{"formula": "Eu2STe", "sg": "P4/mmm, tetragonal", "xc": "MACE-MPA-0 (machine-learned potential)", "frequency of the lowest Γ-point optical mode (negative values denote imaginary frequencies) [1/cm]": 37.44}
{"formula": "AlTa3", "sg": "Pm-3n, cubic", "xc": "PET-OMat-S (machine-learned potential)", "frequency of the lowest Γ-point optical mode (negative values denote imaginary frequencies) [1/cm]": 75.88}
{"formula": "LiH2OCl", "sg": "Cmcm", "case": "+1.5% biaxial strain in the (100) plane", "xc": "r²SCAN", "frequency of the lowest Γ-point optical mode (negative values denote imaginary frequencies) [1/cm]": 90.05}
{"formula": "InCuCs2Cl6", "sg": "P-3m1, trigonal", "xc": "GGA-PBEsol", "remark": "doubtful", "frequency of the lowest Γ-point optical mode (negative values denote imaginary frequencies) [1/cm]": -28.03}
{"formula": "GaAlN2", "sg": "P4/mmm, tetragonal", "case": "+1% strain along the [110] axis, no transverse cell relaxation", "xc": "GGA-PBEsol", "frequency of the lowest Γ-point optical mode (negative values denote imaginary frequencies) [1/cm]": 209.5, "average ε_∞": 6.572, "expt.": "Al0.5Ga0.5N (alloy, P63mc): electronic permittivity 4.4 (film, in the basal plane, infrared ellipsometry)"}
{"formula": "cubic WO3", "xc": "GGA-PBEsol", "frequency of the lowest Γ-point optical mode (negative values denote imaginary frequencies) [1/cm]": -257.0}
{"formula": "anti-CdCl2-type Cs2O", "case": "+2.4% (0001) biaxial strain, out-of-plane dimension fixed", "xc": "LDA", "frequency of the lowest Γ-point optical mode (negative values denote imaginary frequencies) [1/cm]": 53.45}
{"formula": "SnSi3", "sg": "P-4m2, tetragonal", "case": "uniaxial [110] strain of +2.25%", "xc": "revPBE", "frequency of the lowest Γ-point optical mode (negative values denote imaginary frequencies) [1/cm]": 102.1}